Task: estimate the DFT-PBEsol result for InGaSb2 in Pmmn.
Answer: electronic DOS in a window of about ±0.2 eV centered on the Fermi energy 0.397 states/eV per atom

Q: What does PBE+D3(BJ) give for WReSSe3 in P3m1 (at 2 GPa)?
A: The electronic DOS in a window of about ±0.2 eV centered on the Fermi energy is 0.548 states/eV per atom and the largest single-site spin moment (m_max) is 0.000 μB.

When AgZn (Pm-3m) is measured, the C11 is 101.9 GPa (ultrasonic pulse-echo data of Matsuo 1980) and the C44 is 54.8 GPa (ultrasonic pulse-echo data of Matsuo 1980).
Task: estimate the DFT-r2SCAN result for beta′-AgZn in Pm-3m.
Answer: electronic DOS in a window of about ±0.2 eV centered on the Fermi energy 0.234 states/eV per atom, Hill-averaged shear modulus G_H 28.10 GPa, aggregate Young's modulus Y (VRH) 77.67 GPa, elastic stiffness coefficient c11 119.6 GPa, elastic stiffness coefficient c12 105.1 GPa and elastic stiffness coefficient c44 63.07 GPa

Task: estimate the PW91 result for cubic SrVO3 in Pm-3m.
Answer: electronic DOS in a window of about ±0.2 eV centered on the Fermi energy 0.341 states/eV per atom

Q: What does DFT-r2SCAN give for LuNi2Si2 in I4/mmm?
A: The electronic DOS in a window of about ±0.2 eV centered on the Fermi energy is 0.567 states/eV per atom.

Task: estimate the SCAN result for HfWN in Cm.
Answer: electronic DOS in a window of about ±0.2 eV centered on the Fermi energy 0.298 states/eV per atom

Q: What does DFT (LDA) give for AuBe in P2_13?
A: The electronic DOS in a window of about ±0.2 eV centered on the Fermi energy is 0.225 states/eV per atom.

Task: estimate the DFT-PBE result for A15 V3Ge.
Answer: electronic DOS in a window of about ±0.2 eV centered on the Fermi energy 1.471 states/eV per atom